Calculated properties

[PET-OMat-S (machine-learned potential)] CaInLaGa (F-43m): Hill shear modulus = 16.83 GPa, E_VRH = 44.30 GPa, C11 = 49.40 GPa, C12 = 35.51 GPa, C44 = 29.99 GPa, Poisson's ratio (Hill) = 0.316
[DFT-r2SCAN] Li₂HgSnSeTe₃ (Cm, no. 8), uniaxial strain ∥ [010]: +2.4%, transverse dimensions constant: ΔE vs. the undeformed cell = 3.084 meV atom⁻¹, uniaxial tensile stress (negative in compression) = 1.303 GPa
[DFT-HSE06] La₈AgAuAl₂ (I4/mmm, no. 139): density of states within about 0.4 eV of the Fermi energy = 0.770 states/eV per atom, Hill shear modulus = 22.25 GPa, E_VRH = 54.78 GPa, Poisson's ratio (Hill) = 0.231, longitudinal wave speed cL in a polycrystal = 3.103 km/s, vt (polycrystal) = 1.835 km/s
[PET-MAD-S 1.6 (machine-learned potential)] Au₂HgSnS₃Te (Cm, no. 8): volume per atom = 26.8 A^3/atom
[DFT-HSE06] YNi₂Ge (R3̄m, no. 166): calculated electronic band gap = 0.00 eV
[PET-OMat-S (machine-learned potential)] AgHg₂InSeS₃ (Cm, no. 8): bulk modulus K = 45 GPa
[DFT-r2SCAN] InAl₂N₃ (P3m1, no. 156), -2% strain applied along the [0001] axis: ΔE vs. the undeformed cell = 5.759 meV atom⁻¹, uniaxial tensile stress (negative in compression) = -7.440 GPa
[DFT-PBEsol] Ba₂PbSnO₆ (C2/m, no. 12) (remark: doubtful): ε(0) = 24.0
[DFT-HSE06] CdSe (Fm-3m), at 1 GPa: volume per atom = 22.7 A^3/atom [experimental value: CdSe (P63mc) at ambient pressure: volume 28.05 Å³/atom (diffraction)]
[PET-OMat-S (machine-learned potential)] ZrTaAs₂ (P6̄m2, no. 187): Hill shear modulus = 57.18 GPa, E_VRH = 150.1 GPa, C11 = 173.2 GPa, C12 = 96.62 GPa, C13 = 119.5 GPa, C33 = 192.3 GPa
[DFT-HSE06] VRu2Si (P4/mmm) (remark: doubtful: it includes the strain energy of another functional's geometry): ΔEf = -0.67 eV atom⁻¹
[HISS] CsSeO4 (P-1): bulk modulus K = 11 GPa
[TPSS] FeIr₅ (Cmmm, no. 65): net magnetic moment μ = 0.00 μB per atom
[optB86b-vdW] InYO₂ (R3̄m, no. 166): ΔEf = -1.81 eV atom⁻¹
[PET-OMAD-S (machine-learned potential)] SrCaCd2Sn2 (P3m1): lowest optical phonon frequency at Γ (imaginary shown as negative) = 71.69 cm^-1
[SevenNet-l3i5 (machine-learned potential)] TiNi4Pt (F-43m) (remark: without LO-TO splitting): highest optical phonon frequency at Γ = 416 cm^-1
[DFT-r2SCAN] La₄CuIn₃ (Pmm2, no. 25), -0.5% strain applied along the [010] axis (remark: without LO-TO splitting): highest optical phonon frequency at Γ = 160 cm^-1
[DFT-HSE06] In₄N₂PBi (P3m1, no. 156) (remark: without LO-TO splitting): highest optical phonon frequency at Γ = 605 cm^-1
[DFT-PBEsol] Ni₂PtAu₉ (C2/m, no. 12): longitudinal wave speed cL in a polycrystal = 3.587 km/s, vt (polycrystal) = 1.397 km/s, Debye temperature from elastic constants = 187.8 K
[PET-MAD-S 1.6 (machine-learned potential)] AlGeP (P3m1, no. 156): C44 = 37.87 GPa, Poisson's ratio (Hill) = 0.256, Vickers hardness (empirical model) = 6.567 GPa, longitudinal wave speed cL in a polycrystal = 6.266 km/s, vt (polycrystal) = 3.587 km/s, Debye temperature from elastic constants = 427.5 K
[HSE12+SOC] GeSc₂Te₄ (R3m, no. 160): calculated electronic band gap = 0.00 eV
[DFT-r2SCAN] MoRu2Ni (P-6m2), at 6 GPa: a-axis length = 2.699 angstrom, length of lattice vector c = 8.340 angstrom, density = 11.26 g/cm³, avg. NN distance rNN = 2.570 angstrom, minimum distance from Ru to its nearest neighbors = 2.536 angstrom, longest Ru–neighbour distance in the first coordination sphere = 2.699 angstrom
[DFT-r2SCAN] Mg2Zn6S5Se3 (P3m1), on the lattice of Cd2Zn6S5Se3: calculated smallest valence-to-conduction band gap at the same k-point = 2.117 eV
[HSE06+BSE] Na₂SrPbI₆ (R3, no. 146): ground-state direct-exciton binding energy = 0.698 eV, lowest bright exciton energy = 3.532 eV, RI at 589 nm (incl. excitons) = 2.353
[RS-DDH] chalcopyrite CuGaTe₂, -0.75% strain applied along the [001] axis: calculated electronic band gap = 1.04 eV [experimental value: unstrained CuGaTe2 (chalcopyrite, I-42d): band gap 1.23 eV]
[DFT (LDA)] In2GaN3 (P-3m1), on the lattice of Sc2GaN3: electron effective mass m* = 0.25 m_0
[DFT-PBEsol] Ti₂PtRhCu₂Al₂ (P4̄m2, no. 115): bulk modulus K = 179 GPa
[DFT-PBEsol] SrLaAuSTe2 (Cmcm), +1.6% biaxial strain in the (001) plane: ΔE vs. the undeformed cell = 4.131 meV atom⁻¹, average in-plane stress (tensile positive) = 1.439 GPa
[SCAN+rVV10] Ni₅SiAs (P4/mmm, no. 123), -1% strain applied along the [001] axis: volume per atom = 11.3 A^3/atom
[PET-OMat-S+D3(BJ) (machine-learned potential)] AuAlS₂ (P2/c, no. 13), +1.5% strain applied along the [001] axis (remark: without LO-TO splitting): highest optical phonon frequency at Γ = 437 cm^-1
[PBEsol0] Mg₂As₂O₇ (C2/m, no. 12), P = 15 GPa (remark: without LO-TO splitting): highest optical phonon frequency at Γ = 1132 cm^-1 [experimental value: Mg2As2O7 (C2/m) at ambient pressure: highest zone-centre phonon 1006 cm⁻¹ (powder, highest infrared absorption maximum)]
[DFT-r2SCAN] In₂GaP₂Sb (I4̄m2, no. 119), P = 2 GPa: lowest optical phonon frequency at Γ (imaginary shown as negative) = 42.92 cm^-1, mean κ_lat (T = 300 K) = 11.86 W/(m·K), phonon thermal conductivity κph in the plane normal to c at 300 K = 14.10 W/(m·K), lattice thermal conductivity (κxx + κyy + κzz)/3 at 300 K with one isotope per element = 11.97 W/(m·K)